Compound; Symmetry; System; Method; Remark; Result; expt.
CsK2AsO4; I-42m; +0.5% uniaxial strain along [110]; hybrid DFT (HSE06); -; "a 6.413 Å; c lattice constant 8.026 Å; D_calc 3.522 g/cc; mean nearest-neighbor separation 2.133 Å; smallest first-neighbour distance of cesium 3.262 Å; d_max from Cs to its first coordination shell 3.361 Å"; -
BaY2Se3 (barium yttrium selenide); P-3m1; P3m1 order with 17% unlike pairs; DFT (LDA); -; mean density of states in a window of roughly ±0.4 eV centred on EF 0.401 states/eV per atom; -
Cr2CN; P-6m2; -; DFT (PBEsol); -; mean density of states in a window of roughly ±0.4 eV centred on EF 0.493 states/eV per atom; -
Mg2Pt9Ir; P4/mmm; -; r²SCAN+rVV10; -; "mean density of states in a window of roughly ±0.4 eV centred on EF 0.815 states/eV per atom; spin polarisation of the electronic states near the Fermi level 0.15 %"; -
tetragonal perovskite KMnF3; I4/mcm; -; DFT (PBEsol); not the ground state; V/N 14.5 Å³ per atom; KMnF3 (Pm-3m): volume 14.66 Å³/atom (190 K, diffraction)
Ir3B2 (iridium boride); Imma; -0.5% uniaxial strain along [001]; MACE-MPA-0 (machine-learned potential); -; V/N 11.8 Å³ per atom; -
Mn3Pt2Fe3 intermetallic; R-3m; -; MACE-MPA-0 (machine-learned potential); not the ground state; V/N 13.5 Å³ per atom; -
In4Al3P6Sb; R3m; on the lattice of In4Ga3P6Sb; DFT (PBEsol); -; bulk modulus K 70 GPa; -
RhRu6Pt; P-6m2; on the lattice of RhCo6Pt; DFT (LDA); -; calculated VBM–CBM gap 0.00 eV; -
Y5Zn3; P63/mcm; -; DFT (PBEsol); -; mean density of states in a window of roughly ±0.4 eV centred on EF 1.437 states/eV per atom; -
Sc5Sb4S; Immm; -1.6% uniaxial strain along [010]; DFT (r2SCAN); -; "d_max from Sb to its first coordination shell 2.952 Å; mean transverse normal strain 0.211 %"; -
Mg4N2Se; Cmcm; -; PET-OMat-S (machine-learned potential); -; lowest optical-branch frequency at the BZ center (negative for an imaginary mode) 99.82 1/cm; -
geikielite (MgTiO3); R-3; R-3 order with 25% unlike pairs; HSE06+BSE; -; "Eb (lowest direct exciton) 0.891 eV; EX (lowest bright state) 4.535 eV; n(589 nm) with excitonic effects 2.207"; MgTiO3 (geikielite (hexagonal), R-3): refractive index 2.19 (mean index)
B2SbAs; Cm; Cm order with 44% unlike pairs; hybrid DFT (HSE06); -; formation energy per atom 0.16 eV per atom; -
NiPd2Co intermetallic; I4/mmm; -; OFR2; -; net spin moment 0.82 μB per atom; -
trigonal BaSi2; P-3m1; -; N12-SX; -; "mean density of states in a window of roughly ±0.2 eV centred on EF 0.221 states/eV per atom; Fermi velocity averaged over the Fermi surface 6.857 10⁵ m/s"; -
LiAuF2; R-3m; -; DFT (PBEsol); without LO-TO splitting; top zone-centre optical mode 491 1/cm; -
RbKSc2S4 (rubidium potassium scandium sulfide); P-6m2; -; TM; -; formation energy per atom -1.88 eV per atom; -
RuCoCu2Al6 intermetallic; P3m1; -; DFT (r2SCAN); -; mean density of states in a window of roughly ±0.2 eV centred on EF 0.336 states/eV per atom; -
Zr8C4O; P-4m2; -; SevenNet-l3i5 (machine-learned potential); -; formation energy per atom -0.92 eV per atom; -
ScSb3Se6; R-3m; -; r²SCAN+rVV10; -; V/N 26.6 Å³ per atom; -
Cd6Ni intermetallic; R-3; -; DFT (LDA); -; calculated VBM–CBM gap 0.00 eV; -
C10H6Cl2N2S2; P-1; -; evGW0@r²SCAN; -; calculated minimum direct band gap 4.707 eV; -
PbGeSO6; P312; -; DFT (r2SCAN); -; calculated VBM–CBM gap 3.42 eV; -
ZrMnGe; I4/mmm; +2.25% uniaxial strain along [001], other dimensions held; DFT (LDA); -; net spin moment 0.47 μB per atom; -
CaMg5As4 (calcium magnesium arsenide); P-3m1; -; BLYP; -; formation energy per atom -0.91 eV per atom; -
BaAgAuSiTe3Se; P1; -; TASK; -; calculated minimum direct band gap 1.204 eV; -
Ru8Cu; I4/mmm; -; HSE12; -; V/N 13.1 Å³ per atom; -
Ta8Co2AlGa intermetallic; P422; -; DFT (r2SCAN); -; "a 6.239 Å; c lattice constant 5.008 Å; D_calc 14.16 g/cc; mean nearest-neighbor separation 2.547 Å; smallest first-neighbour distance of gallium 2.504 Å; d_max from Ga to its first coordination shell 2.759 Å"; -
Ca2RuBiO6 (calcium ruthenium bismuth oxide); C2/m; -; MACE-MPA-0 (machine-learned potential); -; formation energy per atom -1.97 eV per atom; -
HfGeSeTe3; Cmc21; -; PET-OMat-S+D3(BJ) (machine-learned potential); -; formation energy per atom -0.56 eV per atom; -
h-BN; -; -3.6% uniaxial strain along [1-100]; GFN1-xTB (tight binding); -; V/N 9.0 Å³ per atom; unstrained BN (P63/mmc): volume 9.04 Å³/atom (diffraction)